According to DFT-r2SCAN, hcp Y (P63/mmc) (at 1.5 GPa) has a phonon-limited basal-plane resistivity at 300 K of 91.17 μΩ·cm, a c-axis electron-phonon resistivity at 300 K of 37.04 μΩ·cm, an electron-phonon interaction constant lambda of 0.776 and a conduction-electron mean free path at 300 K of 1.896 nm. As measured, Y (P63/mmc) at ambient pressure has a resistivity of 72.5 μΩ cm (in the basal plane, 295 K, handbook value). As measured, Y (α, P63/mmc) at ambient pressure has a resistivity of 35.5 μΩ cm (single crystal, along c, 298 K) and an electron–phonon coupling constant of 0.3.
According to RPBE+D3+SOC, cubic gallium monophosphide (under an applied pressure of 1 GPa) has a computed E$_{g}$ (direct) of 2.152 eV. Measurements on GaP (zincblende, F-43m) at ambient pressure find a smallest direct gap of 2.78 eV (300 K).
According to DFT-r2SCAN, C15 TaV2 (Fd-3m) has an average DOS within approximately ±0.2 eV of the Fermi level of 1.301 states/eV per atom, a modulus of rigidity (Hill average) of 33.63 GPa, an E$_{Hill}$ of 95.71 GPa, an elastic modulus C$_{11}$ of 266.1 GPa, an elastic modulus C$_{12}$ of 176.5 GPa and an elastic modulus C$_{44}$ of 27.72 GPa. Experiment gives it a shear modulus of 47.8 GPa (10 K, resonant ultrasound spectroscopy). Experiment gives TaV2 (alloy, Im-3m) a Young's modulus of 143.8 GPa (295 K, resonant ultrasound spectroscopy).
At the DFT-PBEsol level, β-strontium carbodiimide shows a bulk modulus of 63 GPa.